{"formula": "Ba2C3", "sg": "Pnnm, #58", "xc": "PBEsol+D3", "harmonic mean of the directional hole effective masses [mₑ]": 0.904}
{"formula": "CuW", "sg": "Pmma, #51", "xc": "DFT-HSE06", "volume per atom [Å^3/atom]": 14}
{"formula": "Ag3PS4 (silver thiophosphate)", "sg": "Pmn2_1, #31", "case": "-2.4% uniaxial deformation along [010]", "xc": "PBEsol+D3", "harmonic mean of the directional hole effective masses [mₑ]": 0.796}
{"formula": "1T-palladium diselenide", "xc": "vdW-DF2", "C13 [GPa]": 31.74, "C33 [GPa]": 48.30, "C44 [GPa]": 9.92, "VRH Poisson's ratio": 0.341, "aggregate compressional wave velocity VP [km s⁻¹]": 3.330, "transverse sound velocity vt of the polycrystalline aggregate [km s⁻¹]": 1.637}
{"formula": "ordered SnCdS1.5Se0.5", "sg": "Pmm2, #25", "xc": "DFT-PBEsol", "remark": "without LO-TO splitting", "highest optical phonon frequency at Γ [cm⁻¹]": 252}
{"formula": "C10H6Ga2F4N4", "sg": "C2/m, #12", "case": "+1.5% uniaxial deformation along [001]", "xc": "r2SCAN+rVV10", "remark": "doubtful", "harmonic mean of the directional hole effective masses [mₑ]": 3.325}
{"formula": "In2Au", "sg": "Fm-3m, #225", "case": "-1.5% uniaxial deformation along [111]", "xc": "r2SCAN+SOC", "calculated band-gap energy [eV]": 0.0, "measured": "unstrained In2Au (Fm-3m): band gap 0 eV (a metal, no gap)"}
{"formula": "Ba4TiRuO8", "sg": "Cmmm", "case": "-0.5% uniaxial strain along [010]", "xc": "MACE-MPA-0 (machine-learned potential)", "total energy per atom referenced to zero strain [meV/atom]": 0.166, "uniaxial stress (tension positive) [GPa]": -0.662}
{"formula": "Ni7Rh", "sg": "Fm-3m, #225", "case": "biaxial ε∥ = -1.6%, (001) plane", "xc": "DFT (LDA)", "DOS within ~0.2 eV of EF [states/eV per atom]": 1.766, "spin polarisation of the electronic states near the Fermi level [%]": -49.49, "maximum atom-resolved spin moment [μB]": 0.741, "E_MCA (positive: easy axis, negative: easy plane) [meV/atom]": -0.015, "K_MCA (> 0 for an easy axis) [MJ/m³]": -0.239, "μ_orb of the most magnetic element [μB]": 0.041}
{"formula": "BiMoF6", "sg": "R-3, #148", "xc": "MGGAC", "remark": "doubtful", "harmonic mean of the directional hole effective masses [mₑ]": 3.135}
{"formula": "Au3Ir", "sg": "Pm-3m, #221", "xc": "DFT (LDA)", "DOS within ~0.2 eV of EF [states/eV per atom]": 0.718, "Fermi velocity averaged over the Fermi surface [10⁵ m/s]": 3.888, "G_Hill [GPa]": 41.34, "Hill-averaged Young's modulus [GPa]": 117.4, "C11 [GPa]": 264.5, "C12 [GPa]": 233.4}
{"formula": "Nb2ZrN", "sg": "P4/nmm, #129", "xc": "DFT-r2SCAN", "DOS within ~0.2 eV of EF [states/eV per atom]": 0.680, "G_Hill [GPa]": 68.19, "Hill-averaged Young's modulus [GPa]": 183.6, "C11 [GPa]": 287.0, "C12 [GPa]": 150.5, "C13 [GPa]": 145.7}
{"formula": "Zn2Au3Cu3Ba8", "sg": "P1, #1", "xc": "SG4", "DOS within ~0.4 eV of EF [states/eV per atom]": 0.752}
{"formula": "Co5Ta3", "sg": "Cmmm, #65", "case": "at 16 gigapascals", "xc": "DFT-PBEsol", "volume per atom [Å^3/atom]": 12}
{"formula": "Zn2RbBr5", "sg": "C2, #5", "xc": "WC", "enthalpy of formation [eV per atom]": -1.3}
{"formula": "alpha-cristobalite GeO2", "sg": "P41212", "case": "-2.4% uniaxial strain along [110]", "xc": "MACE-MPA-0 (machine-learned potential)", "volume per atom [Å^3/atom]": 16, "measured": "unstrained GeO2 (P42/mnm): volume 9.20 Å³/atom (diffraction)"}